Simulation summary

| Compound | Symmetry | System | Functional | Remark | Result | lab value |
|---|---|---|---|---|---|---|
| GaZr₄PN₂ | P6̄m2 | - | r²SCAN | - | heat of formation -1.5 eV atom⁻¹ | - |
| SnGe₅Te₆ | Pm | - | HSE | - | theoretical largest energy gap near the Fermi level 0.723 eV; theoretical ε(lowest unoccupied) − ε(highest occupied) 0.723 eV | - |
| InAuBa₂O₄ | P4/mmm | neutral indium-on-gold antisite (In_Au), 32-atom cell, from the pure elements | LDA | doubtful: it includes the strain energy of another functional's geometry | ΔE_f 0.4 eV | - |
| Mn₂SSe₂ | R3̄m | - | rVV10 | - | elastic constant C44 13.97 GPa; Poisson's ratio from the Hill-averaged bulk and shear moduli 0.260 | - |
| MoWNb | C2/m | - | HSE | - | theoretical band gap 0.0 eV | - |
| MgSbSe₂Br(100) slab | C2/m | 13.0 Å film | HSE | - | mean distance to the closest neighbouring atom 2.608 Å; separation of the film's two opposite outermost atomic planes 11.51 Å; minimum interatomic distance 2.510 Å | - |
| L12 AgPd₃(111) slab | - | 11.3 Å film | BEEF-vdW | doubtful: it includes the strain energy of another functional's geometry | specific surface energy 1.2 J/m^2 | - |
| Ag₃NaRa₂Si₂S₈ | P2 | - | GGA-PBEsol | - | theoretical band gap 1.3 eV | - |
| TiSi2C3 | Imm2 | - | BLYP | doubtful: it includes the strain energy of another functional's geometry | heat of formation -0.2 eV atom⁻¹ | - |
| RuLi₅O₄ | C2/m | - | HSE | - | cell volume per atom 10 Å3/atom | - |
| In₃Se₂S | P3m1 | neutral selenium vacancy defect (Vac_Se) (site 1 of 4), 48-atom cell, from the pure elements | LDA | doubtful: it includes the strain energy of another functional's geometry | ΔE_f 2.4 eV | - |
| Cu₂SiS₃ | Cmc2₁ | vanadium dopant on a silicon site, 1 in 6 | evGW@r2SCAN | doubtful | theoretical largest energy gap near the Fermi level 1.184 eV | undoped Cu2SiS3 (Cc): band gap = 2.56 eV (powder) |
| InCr₂Cl₆(112̄0) slab | P3̄1m | 9.3 Å film | HSE | - | ionisation energy 6.4 eV | - |
| In₂Ta₃Se₆ | C2 | neutral indium vacancy defect (Vac_In), 33-atom cell, from the pure elements | HSE | doubtful: it includes the strain energy of another functional's geometry | ΔE_f -0.2 eV | - |
| InPbCsBr₆ | P312 | - | r²SCAN | - | heat of formation -1.4 eV atom⁻¹ | - |
| Ni4SnSiO8 | F-43m | - | HSE | doubtful: it includes the strain energy of another functional's geometry | mixing enthalpy with respect to Fd3̄m Ni₂SiO₄ and Fd3̄m Ni₂SnO₄ 21.98 meV per atom | - |